alpha-GeTe (R3m): theory against experiment

### Density
| source | value | notes |
|---|---|---|
| vdW-DF3-opt2 | 6.07 g/cm³ | calculated |
| HSE06 | 6.028 g/cm³ | calculated |
| LDA | 6.5 g/cm³ | calculated |
| HSEsol | 6.27 g/cm³ | calculated |
| PBEsol | 6.357 g/cm³ | calculated |
| optB88-vdW | 5.85 g/cm³ | calculated |
| rVV10 | 5.663 g/cm³ | calculated |
| vdW-DF-cx | 6.25 g/cm³ | calculated |
| optB86b-vdW | 6.07 g/cm³ | calculated |
| rev-vdW-DF2 | 6.03 g/cm³ | calculated |
| r²SCANh | 5.92 g/cm³ | calculated |
| r2SCAN | 5.955 g/cm³ | calculated |
| r²SCAN+D4 | 5.94 g/cm³ | calculated |
| PBE | 5.914 g/cm³ | calculated |
| expt. | 6.2 g/cm³ | rhombohedral, low-temperature, experimental density |
| expt. | 6.19 g/cm³ | rhombohedral |
| expt. | 6.14 g/cm³ | - |
| expt. | 6.29 g/cm³ | rhombohedral, low-temperature, x-ray density |

### Lattice constant a
| source | value | notes |
|---|---|---|
| OFR2 | 4.152 Å | calculated |
| r²SCAN0 | 4.153 Å | calculated |
| optB86b-vdW | 4.204 Å | calculated |
| LDA | 4.131 Å | calculated |
| PBEsol | 4.161 Å | calculated |
| rVV10 | 4.271 Å | calculated |
| revPBE | 4.25 Å | calculated |
| r²SCANh | 4.172 Å | calculated |
| HSE06 | 4.177 Å | calculated |
| vdW-DF2 | 4.362 Å | calculated |
| PBE0 | 4.173 Å | calculated |
| PBE | 4.22 Å | calculated |
| r2SCAN | 4.187 Å | calculated |
| RPBE | 4.259 Å | calculated |
| expt. | 4.17 Å | rhombohedral |

### Young's modulus
| source | value | notes |
|---|---|---|
| PW91 | 57.59 GPa | calculated |
| PET-OMAD-S (machine-learned potential) | 67.17 GPa | calculated |
| RPBE | 42.75 GPa | calculated |
| LDA | 85.41 GPa | calculated |
| PBEsol | 79.96 GPa | calculated |
| r²SCAN+rVV10 | 68 GPa | calculated |
| optB88-vdW | 56.69 GPa | calculated |
| rVV10 | 52.66 GPa | calculated |
| HSE06 | 64 GPa | calculated |
| r2SCAN | 57 GPa | calculated |
| WC | 91.93 GPa | calculated |
| vdW-DF-cx | 92.27 GPa | calculated |
| PBE | 57.94 GPa | calculated |
| PET-MAD-S 1.6 (machine-learned potential) | 57.82 GPa | calculated |
| expt. | 50.9 GPa | resonant ultrasound spectroscopy at room temperature |

### Debye temperature
| source | value | notes |
|---|---|---|
| r2SCAN | 216.8 K | calculated |
| vdW-DF-cx | 273.4 K | calculated |
| PET-MAD-S 1.6 (machine-learned potential) | 218.6 K | calculated |
| MACE-MPA-0 (machine-learned potential) | 174.1 K | calculated |
| RPBE | 191.7 K | calculated |
| PET-OMAD-S (machine-learned potential) | 229.8 K | calculated |
| PW91 | 217.1 K | calculated |
| PBE | 218.2 K | calculated |
| r²SCAN+rVV10 | 236.2 K | calculated |
| PET-OMat-S (machine-learned potential) | 196.8 K | calculated |
| LDA | 261.2 K | calculated |
| PBEsol | 253.4 K | calculated |
| optB88-vdW | 214.9 K | calculated |
| rVV10 | 207.4 K | calculated |
| expt. | 205 K | trigonal, distorted NaCl, calorimetric, three-dimensional Debye fit, 50 K to room temperature |
| expt. | 215.3 K | rhombohedral, ceramic, 300 K, from elastic constants, derived from ultrasonic sound velocities |

### Electronic dielectric constant
| source | value | notes |
|---|---|---|
| r²SCAN with independent particles and optB86b-vdW's gap | 40.12 | calculated |
| HSE06 | 31.9 | calculated |
| an independent-particle absorption spectrum (r²SCAN, shifted to HSE06's gap), by independent particles | 33.98 | calculated |
| r²SCAN+rVV10 with independent particles and r²SCAN+rVV10's gap | 37.68 | calculated |
| HSE06, on the structure from r²SCAN+rVV10 | 31.78 | calculated |
| r²SCAN+rVV10 with independent particles and G0W0's gap | 33.27 | calculated |
| r²SCAN and r²SCAN+rVV10 | 37.4 | calculated |
| r2SCAN | 37.4 | calculated |
| r²SCAN+rVV10 and r²SCAN | 37.41 | calculated |
| r²SCAN+rVV10 shifted to the HSE06 gap | 33.3 | calculated |
| expt. | 37 | crystalline, degenerate p-type |